At the EAM (force field) level, L1₁-ordered PtCu (P = 10 GPa) shows an atomic volume of 12.2 Å^3/atom.
At the PBE level, NaTaN2 (R-3m) (remark: doubtful) shows a harmonic average of the effective mass of holes over crystal directions of 0.354 m_0.
At the PBEsol level, half-Heusler ScPdSb (P = 3 GPa) shows a lowest zone-center optical phonon frequency (negative if imaginary) of 181.9 cm⁻¹, an isotropic average of the lattice thermal conductivity tensor at room temperature of 16.50 W/(m·K) and a directionally averaged lattice thermal conductivity at room temperature without isotope scattering of 16.94 W/(m·K).
At the r²SCAN level, ZrC2 (P6/mmm) shows an electronic DOS in a window of about ±0.2 eV centered on the Fermi energy of 0.293 states/eV per atom and a mean magnitude of the group velocity on the Fermi surface of 8.630 10⁵ m/s.
According to PBEsol, W₂RhAl₅ (P4/mmm, #123) has an atomic volume of 14.7 Å^3/atom.
According to HSE06, ordered Cd₀.₅Zn₀.₅Se (R3m, #160) has a calculated smallest valence-to-conduction band gap at the same k-point of 1.776 eV. In the lab, Cd0.5Zn0.5Se (alloy, F-43m) shows a band gap of 2.1 eV (experimental value quoted from Adachi's 2009 compilation).
According to PBEsol, TiTaNb₂ (Fm3̄m, #225) has a B0 of 169 GPa.
According to PBEsol, ScAg₂Al (Fm3̄m, #225) has an a of 6.511 Å, a density of 6.922 g/cc and an avg. NN distance rNN of 2.819 Å. In experiments on it, a = 6.564 Å (diffraction).
At the PBEsol level, ZnTe (F-43m) (-0.5% biaxial strain in the (001) plane) shows a density of 5.771 g/cc, an avg. NN distance rNN of 2.622 Å, a distance from tellurium to the closest atom in its first coordination shell of 2.622 Å and a longest Te–neighbour distance in the first coordination sphere of 2.622 Å. Experimentally, unstrained ZnTe (F-43m) has a density of 5.7 g/cm³ (300 K).
According to PET-OMAD-S (machine-learned potential), zinc-blende LiI has a B0 of 15 GPa. Experiment gives LiI (Fm-3m) a bulk modulus of 17.26 GPa (298 K, isothermal).
According to MACE-MPA-0 (machine-learned potential), ZrInN₂ (P4/mmm, #123) ((1,1) superlattice) has a polycrystalline shear modulus in the Voigt-Reuss-Hill approximation of 71.78 GPa, a polycrystalline Young's modulus (Hill) of 189.2 GPa, a polycrystalline Poisson's ratio ν (Hill average) of 0.318, a speed of sound (longitudinal, polycrystalline) of 5.950 km/s, a vt (polycrystal) of 3.072 km/s and a ΘD (elastic) of 438.0 K.
At the PET-OMAD-S (machine-learned potential) level, cubic diamond (C) (P = 12 GPa) (remark: without LO-TO splitting) shows an ω_max(Γ) of 1312 cm⁻¹. In the lab, C (diamond, Fd-3m) at ambient pressure shows a highest zone-centre phonon of 1332 cm⁻¹ (single crystal, Raman).
At the PBE level, ordered Hf₀.₇₅Ti₀.₂₅N (Pm3̄m, #221) shows an electronic DOS in a window of about ±0.2 eV centered on the Fermi energy of 0.368 states/eV per atom.
At the r²SCAN level, Be2TeSe (P-4m2) shows an atomic volume of 19.9 Å^3/atom.
At the EAM (force field) level, CoCuAl₂ (Fm3̄m, #225) (remark: without LO-TO splitting) shows an ω_max(Γ) of 274 cm⁻¹.
According to WC, TiRhAl₂ (P6̄m2, #187) (keeping the TiAgAl₂ lattice) has an electronic DOS in a window of about ±0.2 eV centered on the Fermi energy of 0.870 states/eV per atom and a mean magnitude of the group velocity on the Fermi surface of 3.010 10⁵ m/s.
According to PET-OMAD-S (machine-learned potential), Li₄HI₃ (Pm3̄m, #221) has a ΘD (elastic) of 231.3 K.
According to r²SCAN, alpha-Hf has an electronic DOS in a window of about ±0.2 eV centered on the Fermi energy of 0.695 states/eV per atom and a mean magnitude of the group velocity on the Fermi surface of 4.386 10⁵ m/s.
According to SevenNet-l3i5 (machine-learned potential), Ga₂AlNP₂ (Imm2, #44) has a lowest zone-center optical phonon frequency (negative if imaginary) of 84.81 cm⁻¹.
According to revPBE+D3, cubic BaCl2 (Fm-3m) has a B0 of 28 GPa. As measured, BaCl2 (Pnma) has a bulk modulus of 47.2 GPa.
According to PBEsol, AlB2-type TiB2 (P6/mmm) has an electronic DOS in a window of about ±0.2 eV centered on the Fermi energy of 0.124 states/eV per atom, a ħω_p (directional average) of 3.580 eV, a basal-plane Drude plasma energy ħω_p of 3.699 eV, a product of resistivity and electron mean free path, averaged over directions of 23.35 10⁻¹⁶ Ω m², a product of resistivity and electron mean free path in the ab plane of 21.29 10⁻¹⁶ Ω m² and a (ρλ)_c of 28.94 10⁻¹⁶ Ω m².
At the GW (G₀W₀@LDA) level, rhombohedral BaTiO₃ (P = 5 GPa) shows a calculated smallest valence-to-conduction band gap at the same k-point of 3.719 eV. Measurements on BaTiO3 (tetragonal, P4mm) at ambient pressure find a smallest direct gap of 3.05 eV (single crystal, 298 K, from k^2 extrapolation, optical absorption edge).
At the PBEsol level, face-centered cubic Sr shows a calculated band gap of 0.00 eV. In experiments on it, the band gap is 0 eV (fcc, a metal, no gap).
According to PET-OMAD-S (machine-learned potential), Ru₄AlSi₃ (Im3̄m, #229) has a ΘD (elastic) of 520.8 K.
At the PBEsol level, ordered Zr₀.₂₅Ti₀.₇₅N (Pm3̄m, #221) shows an enthalpy of formation of -1.89 eV atom⁻¹.
According to PBEsol, PtCu₃ (Pm3̄m, #221) (P = 9 GPa) has an a of 3.618 Å, a density of 13.53 g/cc, an avg. NN distance rNN of 2.558 Å, a distance from platinum to the closest atom in its first coordination shell of 2.558 Å, a longest Pt–neighbour distance in the first coordination sphere of 2.558 Å and a relative change in volume ΔV/V0 of -4.013 %. When PtCu3 (ordered Cu3Au type, Pm-3m) at ambient pressure is measured, a = 3.682 Å.
According to PW91, alpha-Zr has an atomic volume of 23.3 Å^3/atom. As measured, Zr (P63/mmc) has a volume of 23.28 Å³/atom (diffraction).
At the PET-OMAD-S (machine-learned potential) level, thiogallate-type CdAl₂Se₄ shows a polycrystalline shear modulus in the Voigt-Reuss-Hill approximation of 19.91 GPa, a polycrystalline Young's modulus (Hill) of 50.38 GPa, an elastic stiffness constant C11 of 53.32 GPa, an elastic stiffness constant C12 of 22.58 GPa, an elastic stiffness constant C13 of 29.56 GPa and an elastic stiffness constant C33 of 52.10 GPa.
At the PBEsol level, LaAg (Pm-3m) shows a B0 of 58 GPa. In the lab, LaAg (Pm-3m) shows a bulk modulus of 48.9 GPa (270 K, from measured elastic constants).
According to optB86b-vdW, LuIn₃ (Pm3̄m, #221) has an electronic DOS in a window of about ±0.2 eV centered on the Fermi energy of 0.413 states/eV per atom.
At the vdW-DF2 level, Sc₂NiPdSb₂ (P4̄m2, #115) (remark: doubtful: it includes the strain energy of another functional's geometry) shows a mixing energy relative to ScNiSb and ScPdSb in the F4̄3m structure of 7.537 meV atom⁻¹.
According to PBEsol, layered LiCoO₂ (+0.75% (0001) biaxial strain) has a strain energy of 1.025 meV atom⁻¹ and a direction-averaged in-plane stress σip (positive for tension) of 3.173 GPa.